Simulation summary

Cd6Zn2Se5Te3 (P3m1) was studied in Stillinger-Weber (force field), where its mean atomic volume equals 28.5 Å^3/atom.

CSe (Pnma) was studied in r²SCAN+D3(BJ) (remark: doubtful), where its mean atomic volume equals 27.2 Å^3/atom.

Within MS2, Ca4H5F3 (P-43m) is found to have a mean atomic volume of 13.4 Å^3/atom.

Experimentally, unstrained Mg2Si (Fm-3m) has a volume of 21.22 Å³/atom (diffraction). Within DFT (PBEsol), magnesium silicide (Mg2Si) (Fm-3m) (-1.2% uniaxial strain along [001]) is found to have a mean atomic volume of 20.9 Å^3/atom.

Sc2AuAg3 (P4mm) was studied in r²SCAN+rVV10, where its mean atomic volume equals 18.2 Å^3/atom.

Within MACE-MPA-0+D3(BJ) (machine-learned potential), MgZn5S2Se4 (Cm) is found to have a mean atomic volume of 22.2 Å^3/atom.

Zr2Nb2CN (P3m1) was studied in DFT (PBEsol), where its mean atomic volume equals 14.8 Å^3/atom.

Within PET-OMat-S (machine-learned potential), Ta2Nb3V (R-3m) is found to have a mean atomic volume of 18.0 Å^3/atom.

HfZr4Au (P4/mmm) was studied in SOGGA, where its mean atomic volume equals 21.0 Å^3/atom.

Within vdW-DF3-opt2, HfRe (Pm-3m) is found to have a mean atomic volume of 17.3 Å^3/atom.

Ba2Zn4AlGaIn2 (Amm2) was studied in r²SCAN+rVV10, where its mean atomic volume equals 23.6 Å^3/atom.

In experiments on unstrained YInO3 (P63cm), the volume is 13.86 Å³/atom (diffraction). Within r²SCAN+D3(BJ)-ATM, orthorhombic perovskite yttrium indium oxide (+3% biaxial strain in the (001) plane) is found to have a mean atomic volume of 13.2 Å^3/atom.

Within SCAN+rVV10, La3Ga2 (I4/mmm) (-3% biaxial strain in the (001) plane) is found to have a mean atomic volume of 27.4 Å^3/atom.

PbSnTeSe (P21/m) was studied in HSE06 hybrid DFT, where its mean atomic volume equals 30.8 Å^3/atom.

CaMoN2 (P63/mmc) was studied in SOGGA11, where its mean atomic volume equals 11.2 Å^3/atom.

HfTiAu2 (P4mm) (at 7.5 GPa) was studied in mBEEF, where its mean atomic volume equals 16.8 Å^3/atom.

Sc3Ag2Al (P-3m1) was studied in PET-OMAD-S (machine-learned potential), where its mean atomic volume equals 19.3 Å^3/atom.

Within DFT (PBEsol), AgCu8 (I4/mmm) is found to have a mean atomic volume of 11.9 Å^3/atom.

Experimentally, unstrained GeS2 (I-42d) has a volume of 22.88 Å³/atom (diffraction). GeS2 (I-42d) (-1.2% biaxial strain in the (110) plane) was studied in MACE-MPA-0 (machine-learned potential), where its mean atomic volume equals 25.0 Å^3/atom.

Within DFT (PBEsol), MgCd2HgSSe3 (Pm) is found to have a mean atomic volume of 26.9 Å^3/atom.

CaGaAlSe2S2 (P21) (-0.8% biaxial strain in the (010) plane) was studied in SevenNet-0 (machine-learned potential), where its mean atomic volume equals 25.0 Å^3/atom.

Si2GeSn (P3m1) (-2% biaxial strain in the (10-10) plane) was studied in DFT (PBEsol), where its mean atomic volume equals 23.2 Å^3/atom.

As measured, Mn3Pt (Pm-3m) has a volume of 14.08 Å³/atom (diffraction). Within DFT (PBEsol), Mn3Pt (P63/mmc) is found to have a mean atomic volume of 11.5 Å^3/atom.

KRbNaBiF6 (F-43m) was studied in HSE06 hybrid DFT, where its mean atomic volume equals 18.4 Å^3/atom.